At the r2SCAN+rVV10 level, the (11-20) surface of BaFeO6I (space group P312) (5.2 Å film) (remark: not the ground state) shows a largest on-site spin moment of 2.080 μB.
At the AM05 level, rhombohedral Ba2LaRuO6 (space group R-3, #148) (remark: not the ground state) shows a largest on-site spin moment of 1.867 μB. When Ba2LaRuO6 (P-1) is measured, the ordered moment is 1.96 μB (powder, for Ru, neutron diffraction).
According to rVV10, trigonal ZrVI6 (space group P-31m, #162) (remark: not the ground state) has a largest on-site spin moment of 2.538 μB.
According to GGA-PBEsol, the (001) surface plane of orthorhombic V2TiO5 (space group Cmcm, #63) (4.9 Å film) (remark: doubtful: the result may have an error that comes from the set-up or the analysis) has a largest on-site spin moment of 1.275 μB.
At the LDA level, the (110) surface of Cs2TlMnCl6 (space group Fm-3m) (7.5 Å film) shows a largest on-site spin moment of 3.695 μB.
According to HSE, a slab cut parallel to the (100) plane of BaTiNiAs2 (about 12 Å thick, with Hf for the outermost Ti) has a largest on-site spin moment of 0.844 μB.
At the HSE level, the (11-20) surface plane of trigonal BaMnPtO6 (space group P312, #149) (7.7 Å film) shows a largest on-site spin moment of 2.733 μB.
According to DD-RSH-CAM, a neutral O vacancy (site 6 of 8) in Na2Te3Mo3O16 (space group C2) (24-atom cell) (remark: doubtful: the result may have an error that comes from the set-up or the analysis) has a largest on-site spin moment of 0.546 μB.
According to r²SCAN, trigonal Rb2PuCl6 (space group P-3m1, #164) has a largest on-site spin moment of 4.325 μB.
At the r2SCAN+rVV10 level, the (11-20) surface of LiRaFeF6 (space group P312) (10.6 Å film) shows a largest on-site spin moment of 4.167 μB.
According to r2SCAN-L, inverse trirutile Cr2WO6 (space group P42/mnm, #136) (remark: not the ground state) has a largest on-site spin moment of 2.755 μB. As measured, it has an ordered moment of 2.1 μB (tetragonal, for Cr, neutron diffraction).
At the GGA-PBEsol level, the (11-20) surface plane of trigonal Cr2InCl6 (space group P-31m, #162) (6.2 Å film) shows a largest on-site spin moment of 3.039 μB.
At the HSE level, the (110) surface of Y2NiF8 (space group C2/m) (5.5 Å film) shows a largest on-site spin moment of 1.788 μB.
At the GGA-PBEsol level, N(i)[0] in cubic NpAl2 (space group Fd-3m, #227) (24-atom cell) (remark: doubtful) shows a largest on-site spin moment of 2.679 μB.
At the HISS level, rhombohedral NiF3 (space group R-3, #148) shows a largest on-site spin moment of 1.613 μB.
According to rev-vdW-DF2+U, triple perovskite Ba3CoTa2O9 has a largest on-site spin moment of 2.727 μB.
According to r2SCAN+rVV10, PtNi3O6 (space group R3) has a largest on-site spin moment of 1.603 μB.
According to HSE, rhombohedral Ti3CrCN3 (space group R3m, #160) has a largest on-site spin moment of 2.442 μB.
At the BEEF-vdW level, orthorhombic NiCN2 (space group Cmcm, #63) shows a largest on-site spin moment of 1.161 μB.
According to HSE, orthorhombic Ag2MnSbSe4 (space group Pmn21, #31) (remark: doubtful: the cells may be in different spin or electronic states, so their differences needn't come from the stated change) has a largest on-site spin moment of 4.247 μB.
At the r2SCAN+rVV10 level, rhombohedral MnPt3O8 (space group R-3m, #166) (remark: not the ground state) shows a largest on-site spin moment of 2.781 μB and a hole eff. mass (directional harmonic avg.) of 7.111 m0.
At the GGA-PBEsol level, the (010) surface plane of monoclinic Na3ErCl6 (space group P21/c, #14) (3.6 Å film) shows a largest on-site spin moment of 2.727 μB.
According to GGA-PBEsol, orthorhombic Cs2RuF2I2Br2 (space group Fmmm, #69) has a largest on-site spin moment of 1.516 μB.
According to r2SCAN+D3(BJ), rhombohedral Sb13SeTe21 (space group R3, #146) has a largest on-site spin moment of 0.144 μB.
At the TPSS level, triclinic Mg4Zn2CoNiF16 (space group P-1, #2) shows a largest on-site spin moment of 2.707 μB.
According to OFR2, RbVBr3 (space group P63/mmc) has a largest on-site spin moment of 2.611 μB. Experiment gives it an ordered moment of 1.5 μB (hexagonal, for V, extrapolated to 0 K).
At the OFR2 level, dolomite-type MnB2SnO6 shows a largest on-site spin moment of 4.538 μB.
According to HSE, the (010) surface plane of orthorhombic TlFeBr3 (space group Pnma, #62) (3.8 Å film) has a largest on-site spin moment of 3.565 μB.
At the r²SCAN level, triclinic FeTi2O5 (space group P-1, #2) shows a largest on-site spin moment of 3.607 μB.
According to GGA-PBEsol, the (11-20) surface plane of rhombohedral KHoS2 (space group R-3m, #166) (8.0 Å film) (remark: not the ground state) has a largest on-site spin moment of 3.793 μB.
At the HSE level, stannite Cu2MnSnSe4 (space group I-42m, #121) shows a largest on-site spin moment of 4.510 μB.
According to BEEF-vdW, the (110) surface plane of cubic TiMnRhGe (space group F-43m, #216) (8.4 Å film) has a largest on-site spin moment of 2.806 μB.